Computed values

Task: estimate the MACE-MPA-0 (machine-learned potential) result for SnGe2O6 in C2, No. 5.
Answer: volume 16 Å³ per atom

Q: What does PET-OMat-S (machine-learned potential) give for ordered Mg0.75Zn0.25O in Pmm2, No. 25?
A: The volume is 12 Å³ per atom.

Task: estimate the PBE result for rock-salt HfC.
Answer: volume 13 Å³ per atom

Task: estimate the r2SCAN result for BaSi6N8 in Imm2.
Answer: volume 12 Å³ per atom

Task: estimate the r2SCAN result for cubic CdS in F-43m, No. 216.
Answer: volume 25 Å³ per atom
Experiment gives it a volume of 24.81 Å³/atom (diffraction).

Q: What does PBEsol give for Cu3TaAs2I2 in Cc, No. 9?
A: The volume is 24 Å³ per atom.

Task: estimate the PBEsol result for TiCr3Al2C2 in P3m1, No. 156 (under uniaxial strain of -2.4% in the [11-20] direction).
Answer: volume 11 Å³ per atom

Q: What does r2SCAN give for VW3 in Cmmm, No. 65 (+1.6% biaxial strain parallel to (010))?
A: The volume is 16 Å³ per atom.